compound  space group  system  functional  remark  result  experiment
Nb2Ta2Se3S3  Pm  -  BEEF-vdW  -  atomic volume 19.6 A^3/atom  -
wurtzite gallium nitride  P6_3mc  Eu replacing Ga, 1 in every 18 substituted  DFT-PBEsol  -  lattice constant a 3.218 Å; unit-cell parameter c 5.228 Å; average bond length at the dopant site (4 nearest neighbors) 2.223 Å; volume change per atom 3.080 %  -
Hg3ZnSe2Te2  Pm  neutral Hg vacancy (site 1 of 3), 32-atom cell  DFT-PBEsol  -  calculated HOMO-LUMO gap 0.000 eV  -
HfMoN2  P312  Bi substituting for Mo (site 3 of 3), 1 in 9  r2SCAN+SOC  doubtful: it includes the strain energy of another functional's geometry  energy of substitution 5.52 eV  -
AuSr8As5  I-4  neutral Sr vacancy (site 1 of 2), 28-site supercell, all Δμ = 0 relative to the elemental phases  DFT-PBEsol  doubtful  E_f 3.73 eV  -
PtZrGe  P6_3mc  -  DFT-r2SCAN  -  lattice constant a 4.297 Å; unit-cell parameter c 6.746 Å  -
tetragonal silicon disulfide  -  -  DFT-r2SCAN  -  lattice constant a 5.544 Å; unit-cell parameter c 8.695 Å  a = 5.42, c = 8.718 Å (diffraction)
FeB-type titanium monosilicide  Pnma  Pt replacing Si, 1 in every 16 substituted  DFT-r2SCAN  -  energy of substitution 0.34 eV  -